First-principles data

| compound | symmetry | system | method | remark | result | experiment |
|---|---|---|---|---|---|---|
| NiCuSn | I4mm | - | BLYP | - | DOS within ~0.2 eV of E$_{F}$ 0.424 states/eV per atom; average Fermi velocity 7.149 10⁵ m/s | - |
| SnSr$_{3}$Te$_{4}$ | Pm$\bar{3}$m | - | PET-OMAD-S (machine-learned potential) | doubtful: the cell and its end members may not have kept one structure | ΔE$_{mix}$ vs. Fm$\bar{3}$m SnTe and Fm$\bar{3}$m SrTe 15.06 meV atom⁻¹ | - |
| Cu$_{2}$O | Pn$\bar{3}$m | pressure: 8 GPa | TPSS | - | volume per atom 12 Å^3/atom | Cu2O (Pn-3m) at ambient pressure: volume 12.97 Å³/atom (diffraction) |
| Al$_{6}$WNb | Cmmm | - | PW91 | - | E$_{f}$ -0.3 eV atom⁻¹ | - |
| D022 Al$_{3}$V | - | -1.6% uniaxial deformation along [110] | DFT-r2SCAN | without LO-TO splitting | highest phonon wavenumber at q = 0 (without LO–TO splitting) 430 cm⁻¹ | - |
| Li2O | Fm-3m | +2.25% shear strain between [001] and [110] | PET-OMat-S (machine-learned potential) | without LO-TO splitting | highest phonon wavenumber at q = 0 (without LO–TO splitting) 531 cm⁻¹ | unstrained Li2O (antifluorite, Fm-3m): highest zone-centre phonon 520 cm⁻¹ (powder, Raman spectroscopy) |
| HgMg | Pm$\bar{3}$m | - | DFT (LDA) | - | DOS within ~0.2 eV of E$_{F}$ 0.333 states/eV per atom; average Fermi velocity 14.09 10⁵ m/s | - |
| wurtzite CdSe | - | pressure: 4 GPa | rSCAN | - | m$_{e}$* 0.10 mₑ | CdSe (P63mc) at ambient pressure: electron mass 0.13 m_e (mean value) |
| Li3Sb | Fm-3m | - | DFT-PBEsol | - | volume per atom 17 Å^3/atom | volume 17.75 Å³/atom (diffraction) |
| HfNbCN | I41md | - | DFT-PBEsol | - | DOS within ~0.2 eV of E$_{F}$ 0.303 states/eV per atom; G$_{VRH}$ 189.2 GPa; VRH-averaged elastic modulus E 465.8 GPa; single-crystal elastic constant C11 648.6 GPa; single-crystal elastic constant C12 127.5 GPa; single-crystal elastic constant C13 112.6 GPa | - |
| HfSiC$_{2}$ | P$\bar{4}$m2 | -3% uniaxial deformation along [100] | DFT-PBEsol | - | volume per atom 13 Å^3/atom | - |
| Al$_{3}$NP$_{2}$ | Imm2 | - | PET-OMat-S (machine-learned potential) | - | E$_{f}$ -0.7 eV atom⁻¹ | - |